Computed values

We ran GGA-PBE on YSc3Al2N6 in Pmm2 and found that its volume is 11.2 Å³/atom. We ran PET-MAD-S 1.6 (machine-learned potential) on YNbCS in R3m and found that its volume is 15.9 Å³/atom. We ran r²SCAN on AlP in P-6m2 and found that its volume is 16.7 Å³/atom. We ran PBE+D3(BJ) on NbSSe in R3m and found that its volume is 19.7 Å³/atom. When SrCuHfO4 in I4mm (at p = 5 GPa) is calculated with GGA-PBEsol, the volume is 11.8 Å³/atom. We ran r²SCAN on SnSi5C6 in P3m1 (at 4.5 GPa) and found that its volume is 11.0 Å³/atom. We ran GGA-PBE on Fe2Co3Au3 in Pmmm (at p = 4 GPa) and found that its volume is 13.6 Å³/atom. In the lab, unstrained InSb (F-43m) shows a volume of 34.12 Å³/atom (diffraction). When wurtzite indium monoantimonide in P6_3mc (+1% (11-20) biaxial strain) is calculated with MACE-MPA-0 (machine-learned potential), the volume is 36.5 Å³/atom. When Mn2CoCuSb2 in R3m is calculated with GGA-PBE, the volume is 17.5 Å³/atom. When PtNiGeSi in Pmn2_1 (+1.6% uniaxial strain parallel to [001]) is calculated with GGA-PBEsol, the volume is 14.2 Å³/atom. We ran r²SCAN on TiCrC2 in R-3m (-3.6% uniaxial strain parallel to [0001]) and found that its volume is 8.9 Å³/atom. We ran GFN1-xTB (tight binding) on Ga5Al2SbAs6 in R3m (at p = 4 GPa) and found that its volume is 22.6 Å³/atom.